Computed values

BaIn6Pb2 in #123; HSE03+SOC; electronic DOS in a window of about ±0.2 eV centered on the Fermi energy 0.454 states/eV per atom
rhombohedral S, under biaxial strain of -2.25% in the (11-20) plane; LDA; calculated minimum vertical band gap 2.088 eV
Sc4CoNi3Ga8 in #8; r2SCAN; mass per unit volume 6.601 g/cm³; average nearest-neighbor distance 2.486 angstrom; unit-cell edge length a 8.002 angstrom; b lattice parameter 12.88 angstrom; lattice parameter c 5.149 angstrom; interaxial angle β in the conventional cell 112.8 degrees
TiGe2 in #139; r2SCAN; heat of formation -0.2 eV per atom
HfNi3Si4 in #6; r2SCAN; unit-cell edge length a 4.962 angstrom; b lattice parameter 3.483 angstrom; lattice parameter c 6.492 angstrom; mass per unit volume 7.146 g/cm³; average nearest-neighbor distance 2.339 angstrom; interaxial angle β in the conventional cell 104.8 degrees
SrGa2Te4 in #66; PET-OMat-S (machine-learned potential); heat of formation -0.8 eV per atom
TaNb2MoC4 in Cm, +5.4% shear strain between [100] and [010]; r2SCAN+SOC; electronic DOS in a window of about ±0.2 eV centered on the Fermi energy 0.267 states/eV per atom
GeSn2Se2Te in #42; LDA; volume 26 Å3/atom
3R-TaS2, [1-100] axis strained uniaxially by -1%; r2SCAN+D3(BJ); mean transverse strain ε_trans 0.212 %
C6H6S6 in #14, [010] axis strained uniaxially by +1.6%; r2SCAN+D3(BJ); volume 13 Å3/atom [expt.: unstrained C6H6S6 (P21/c): volume = 14.51 Å³/atom (293 K, diffraction)]
AgCrTeF2 in #123, up-up-down magnetic order; PBEsol; magnetization M 0.2 Bohr magnetons per atom
LaNiNb2O7I in P4/mmm; r2SCAN; mass per unit volume 5.810 g/cm³; average nearest-neighbor distance 2.049 angstrom; unit-cell edge length a 3.907 angstrom; lattice parameter c 11.65 angstrom; average of the 4 shortest interatomic distances from the I site 2.763 angstrom
Si3C4 in #12; r2SCAN; m_e* 0.40 m_e
CO2-III, at a pressure of 2 GPa; rVV10; volume 12 Å3/atom [expt.: CO2 (Pa-3) at ambient pressure: volume = 14.82 Å³/atom (150 K, diffraction)]
AgSiBi2Te4 in #10, at a pressure of 2 GPa; PET-MAD-S 1.6 (machine-learned potential); volume 28 Å3/atom
TaIr3Al2 in #123, at a pressure of 5 GPa; HSE06; electronic DOS in a window of about ±0.2 eV centered on the Fermi energy 0.219 states/eV per atom; G_H 163.9 GPa; polycrystalline Young's modulus (Hill) 415.8 GPa; c11 549.7 GPa; c12 161.9 GPa; c13 192.2 GPa